DFT results

## SrZrC2I2 (Cm), +2.4% biaxial strain in the (001) plane
LDA results
mean density of states in a window of roughly ±0.2 eV centred on E_F: 0.334 states/eV per atom
ΔE vs. the undeformed cell: 7.267 meV atom⁻¹
avg. in-plane stress (+ = tension): 2.130 GPa

## Hf3TiO8 (Amm2)
LDA results
remark: doubtful: it includes the strain energy of another functional's geometry
formation enthalpy: -3.74 eV atom⁻¹

## W2MoO9 (P4/mmm)
PBE results
formation enthalpy: -2.08 eV atom⁻¹

## ScZnAlO4 (R3m)
MACE-MPA-0 (machine-learned potential) results
elastic stiffness c44: 58.71 GPa

## K2NiF4-type potassium tetrafluoromanganate(II), -0.75% uniaxial strain along [110]
PBEsol results
cell volume per atom: 16.3 A^3/atom

## Cu2CaO2 (I41/amd)
PBE results
formation enthalpy: -1.36 eV atom⁻¹

## In2AlP2As (P3m1)
MS2 results
conduction-band effective mass: 0.10 m_0

## Ga5AlP6 (Cm), +2% biaxial strain in the (001) plane
GW (G0W0@PBE) results
calculated E_g^dir: 2.051 eV

## SrCu2O2 (I41/amd), +1.6% biaxial strain in the (001) plane, other dimensions held
PBE results
ΔE vs. the undeformed cell: 2.672 meV atom⁻¹
avg. in-plane stress (+ = tension): 1.931 GPa

## Sr2LaRuO6 (R-3), -1.5% biaxial strain in the (11-20) plane
PBE results
net magnetic moment μ: 0.30 μB/atom

## ordered Hf0.25Zr0.5Ti0.25O2 (I-42m), +0.5% uniaxial strain along [110]
PBEsol results
remark: doubtful
conduction-band effective mass: 2.90 m_0

## BaHfSe2 (R3m)
PBEsol results
density ρ: 5.818 g/cm3
⟨d_NN⟩: 2.674 Å
unit-cell edge length a: 4.437 Å
length of lattice vector c: 23.80 Å
mean first-shell distance at the Se site: 2.577 Å

## silica (Pna21)
PBE results
calculated E_g^dir: 5.661 eV
measured: SiO2 (P42/mnm): optical gap = 8.75 eV (single crystal, 290 K, optical absorption threshold)

## pre-perovskite lead titanate, +0.75% biaxial strain in the (001) plane
PBE results
cell volume per atom: 15.4 A^3/atom
measured: unstrained PbTiO3 (I4/m): volume = 14.65 Å³/atom (293 K, diffraction)

## VNbC2 (P-6m2)
PET-OMat-S (machine-learned potential) results
cell volume per atom: 10.5 A^3/atom

## MgZnSiO4 (C2/m), -1% uniaxial strain along [010]
PBE results
m_h* (harmonic average over directions): 3.057 m_0
ΔE vs. the undeformed cell: 0.240 meV atom⁻¹
uniaxial stress (tension positive): -0.706 GPa